DFT results

## lithium tungstate in Fd3̄m, No. 227, +1.2% biaxial strain parallel to (001)
HSE06@PBE results
calculated E_g: 6.5 eV
experiment: unstrained Li2WO4 (R-3): optical gap = 4.1 eV (direct allowed Tauc fit, UV-Vis Kubelka-Munk Tauc plot)

## Al₆NbTa in C2/m, No. 12, [001] axis strained uniaxially by +0.8%
PBEsol results
density of electronic states g(E) within roughly 0.4 eV on either side of the Fermi level: 0.169 states/eV per atom
strain energy: 0.768 meV/atom
uniaxial stress (+ tensile, − compressive): 2.054 GPa

## 2H-tungsten diselenide
rev-vdW-DF2 results
average volume per atom: 21 Å³ per atom
experiment: volume = 20.15 Å³/atom (diffraction)

## Ti₂Pt₂GeSi₃ in Pm, No. 6, cell parameters taken from Pt₂Ni₂GeSi₃
r2SCAN+rVV10 results
calculated E_g: 0.0 eV

## VTiPb₂O₆ in P4/mmm, No. 123
HSEsol results
magnetic moment per atom: 0.1 Bohr magnetons per atom

## Ga₂Se₂Te in R3m, No. 160
LDA results
density of electronic states g(E) within roughly 0.2 eV on either side of the Fermi level: 0.288 states/eV per atom

## zirconium monochloride, two-dimensional structure, isotropic in-plane strain of +1.6%
PBEsol results
E_vac − E_F: 3.8 eV

## CuTi in P6̄m2, No. 187
AM05 results
density of electronic states g(E) within roughly 0.2 eV on either side of the Fermi level: 1.060 states/eV per atom
⟨v_F⟩: 2.943 10⁵ m/s